GGA-PBE gives TaNbB2 (space group I41md) a mean atomic volume of 11.4 A^3/atom.
r²SCAN gives V3AuC (space group Pm-3m) a mean atomic volume of 12.9 A^3/atom.
r2SCAN+U gives Mg2NiIrO6 (space group R3) a mean atomic volume of 10.4 A^3/atom.
r²SCAN gives SrPt (space group Fd-3m) a mean atomic volume of 22.7 A^3/atom.
r²SCAN gives CsPH2 (space group Amm2) a mean atomic volume of 22.5 A^3/atom.
r2SCAN+U predicts that CuMnF4 (space group C2/m) has a mean atomic volume of 12.3 A^3/atom.
r²SCAN gives SmZn2 (space group Fd-3m) a mean atomic volume of 19.4 A^3/atom. In experiments on SmZn2 (Imma), the volume is 21.01 Å³/atom (diffraction).
r2SCANh gives Ruddlesden-Popper barium orthoplumbate a mean atomic volume of 17.6 A^3/atom. In experiments on it, the volume is 17.44 Å³/atom (diffraction).
r2SCAN+rVV10 gives Mn2RhSe4 (space group Imma) a mean atomic volume of 21.1 A^3/atom.
r²SCAN gives Ba4Ni3Ge20 (space group Pm-3n) a mean atomic volume of 22.2 A^3/atom.
HSE predicts that K2CuSb (space group Cmcm) has a mean atomic volume of 33.2 A^3/atom.
r2SCAN+rVV10 gives RbGeIO6 (space group P312) a mean atomic volume of 15.4 A^3/atom.
r2SCAN+rVV10 predicts that sodium calcium phosphate (NaCaPO4) (space group P3m1) has a mean atomic volume of 12.7 A^3/atom. Measurements on NaCaPO4 (Pna21) find a volume of 12.04 Å³/atom (diffraction).
r²SCAN gives RbKTe2 (space group P-62m) a mean atomic volume of 45.8 A^3/atom.
LAK gives Rb2LiP (space group Cmcm) a mean atomic volume of 31.4 A^3/atom.
r²SCAN gives Pa2Mo2O11 (space group Cmm2) a mean atomic volume of 23.2 A^3/atom.
r²SCAN gives GdYCu2Te4 (space group Cccm) a mean atomic volume of 29.4 A^3/atom.
GGA-PBE gives Hf2N2S (space group P-3m1) a mean atomic volume of 14.4 A^3/atom.
GGA-PBE gives La2GaGe2 (space group Cmcm) a mean atomic volume of 25.1 A^3/atom.
GGA-PBE gives Cs3PbI5 (space group I4/mcm) (spin polarization neglected) a mean atomic volume of 55.6 A^3/atom.
r2SCAN+rVV10 predicts that KNaB2S4 (space group P-1) has a mean atomic volume of 20.0 A^3/atom.
GGA-PBEsol gives Sc5Sb3 (space group P63/mcm) a mean atomic volume of 22.1 A^3/atom.
r2SCANh predicts that strontium orthotitanate (Sr2TiO4) (space group Pnma) has a mean atomic volume of 17.2 A^3/atom. Experiment gives Sr2TiO4 (I4/mmm) a volume of 13.58 Å³/atom (diffraction).
r²SCAN gives CsThPS (space group Pnma) a mean atomic volume of 32.7 A^3/atom.